Calculations on SrNi2As2 in I4/mmm with PET-OMat-S (machine-learned potential) yield a V/N of 17.9 Å^3/atom.
Calculations on GeSe in Cmcm (on the lattice of SnSe) with GLLB-SC (remark: doubtful) yield a theoretical lowest direct band-gap energy E_dir of 1.828 eV. Experiment gives unstrained GeSe (Pnma) a smallest direct gap of 1.15 eV (single crystal, room-temperature absorption).
Calculations on KNaLi2Se2 in No. 99 with PBE+D3(BJ) yield a formation energy of -1.24 eV/atom.
Calculations on Pb2RuSnO6 in P4/mmm with r²SCAN yield a magnetization M of 0.20 μB per atom.
With PBEsol, we obtain for Cu6CdCl8 in No. 225 (remark: doubtful: it includes the strain energy of another functional's geometry) a formation energy of -0.41 eV/atom.
Calculations on HfZr5N6 in No. 12 with PBE yield an average DOS within approximately ±0.4 eV of the Fermi level of 0.322 states/eV per atom.
Calculations on TiCu2Al in No. 123 with EAM (force field) (remark: without LO-TO splitting) yield a highest optical phonon frequency at Γ of 300 cm⁻¹.
With rev-vdW-DF2, we obtain for GaAlBP3 in Cm an average DOS within approximately ±0.4 eV of the Fermi level of 0.187 states/eV per atom.
With SCAN, we obtain for AlInGa2O6 in No. 164 a harmonic mean of the directional hole effective masses of 1.899 m₀.
With WC, we obtain for PdCoNi6 in P4/mmm a theoretical band gap Eg of 0.00 eV.
Calculations on LaPdIn2 in No. 65 with PBEsol yield a V/N of 24.1 Å^3/atom. Measurements on LaPdIn2 (Cmcm) find a volume of 23.24 Å³/atom (diffraction).
With PBE, we obtain for Si2Bi2O in No. 139 (at 2 GPa) an average DOS within approximately ±0.2 eV of the Fermi level of 0.358 states/eV per atom.